Calculated properties

r2SCAN0 run on YScO3 (Imma) finished: theoretical lowest direct band-gap energy E_dir = 6.362 eV
hybrid DFT (HSE06) run on HgCaBaF6 (Imm2) finished: theoretical lowest direct band-gap energy E_dir = 5.034 eV
hybrid DFT (HSE06) run on Ag2ZnF4 (I-4) finished: theoretical lowest direct band-gap energy E_dir = 3.449 eV, hole conductivity effective mass (directional harmonic mean) = 5.484 mₑ, GH = 2.79 GPa, Hill-averaged Young's modulus = 8.06 GPa, elastic stiffness c11 = 26.35 GPa, elastic stiffness c12 = 25.59 GPa
DFT (r2SCAN) run on ordered In0.8Al0.2P0.6Sb0.4 (Imm2), at p = 2 GPa finished: theoretical lowest direct band-gap energy E_dir = 0.584 eV
PBE0 run on SnZr2Se6 (P-3m1) finished: theoretical lowest direct band-gap energy E_dir = 2.368 eV
PBEsol0 run on Mg3NBi (Pm-3m) finished: theoretical lowest direct band-gap energy E_dir = 2.115 eV
hybrid DFT (HSE06) run on alpha-germanium monoselenide, biaxially strained by -1.5% in the (001) plane, cell otherwise fixed finished: theoretical lowest direct band-gap energy E_dir = 1.309 eV; vs experiment: unstrained GeSe (Pnma): smallest direct gap 1.15 eV (single crystal, room-temperature absorption)
evGW0@PBEsol run on AgLiBeGeS4 (I-4) finished: theoretical lowest direct band-gap energy E_dir = 2.895 eV
rVV10 run on Bi3AlSe6 (R3m) finished: theoretical lowest direct band-gap energy E_dir = 0.431 eV
DFT-LDA run on GaAuScLi (F-43m), keeping the LiScAuAl lattice finished: theoretical lowest direct band-gap energy E_dir = 1.223 eV
mTASK run on Al2GaSb3 (C222_1) finished: theoretical lowest direct band-gap energy E_dir = 1.816 eV
r2SCAN0 run on Sn3SSe5 (P3m1) finished: theoretical lowest direct band-gap energy E_dir = 2.117 eV; vs experiment: Sn3SSe5 (alloy, P-3m1): optical gap 1.41 eV (300 K, piezoreflectance)
DD-r2SCANH run on SnCdNaRbCl6 (R3) finished: theoretical lowest direct band-gap energy E_dir = 5.008 eV
SOGGA run on Zn3Mg3GeO8 (C2/m) finished: theoretical lowest direct band-gap energy E_dir = 1.974 eV
hybrid DFT (HSE06) run on Al4CdAs4S (R3m), (0001)-plane biaxial strain: +1.5% finished: theoretical lowest direct band-gap energy E_dir = 2.349 eV
DD-PBE0 run on hexagonal dilithium peroxide, (10-10)-plane biaxial strain: +1.6% finished: theoretical lowest direct band-gap energy E_dir = 5.741 eV; vs experiment: unstrained LiO (P63/mmc): optical gap 3.0 eV (powder, 295 K, UV/Vis diffuse reflectance)
HSE06+D3(BJ) run on 1T-tin(IV) selenide (P-3m1), at p = 1 GPa finished: theoretical lowest direct band-gap energy E_dir = 1.835 eV; vs experiment: SnSe2 (CdI2 type (C6), P-3m1) at ambient pressure: smallest direct gap 1.62 eV (direct transition, optical absorption)
DFT-LDA run on Zn2TiO4 (Fd-3m), on the lattice of Zn2HfO4 finished: theoretical lowest direct band-gap energy E_dir = 3.257 eV; vs experiment: unstrained Zn2TiO4 (cubic inverse spinel, Fd-3m): optical gap 3.44 eV (direct Tauc plot, phase assigned within multiphase powder, diffuse reflectance Tauc plot)
optB88-vdW run on ordered Sn0.4Si0.6 (C2/m) finished: theoretical lowest direct band-gap energy E_dir = 0.337 eV
hybrid DFT (HSE06) run on β-CuCNS (P6_3mc), (10-10)-plane biaxial strain: +1% finished: theoretical lowest direct band-gap energy E_dir = 3.685 eV; vs experiment: CuCNS (rhombohedral beta-CuCNS, R3m): smallest direct gap 3.84 eV (film, UV-vis absorption)
B1WC run on Ga6InP7 (Imm2) finished: theoretical lowest direct band-gap energy E_dir = 2.247 eV
r2SCAN+D3(BJ)+SOC run on Cs5CuSbAs (R3m) finished: theoretical lowest direct band-gap energy E_dir = 1.373 eV
rSCAN run on LiGaS2 (I-42d) finished: theoretical lowest direct band-gap energy E_dir = 3.541 eV; vs experiment: LiGaS2 (Pna21): band gap 4.15 eV
DFT (PBEsol) run on MgIn2S4 (I-42m), on the lattice of MgIn2Se4 finished: theoretical lowest direct band-gap energy E_dir = 1.441 eV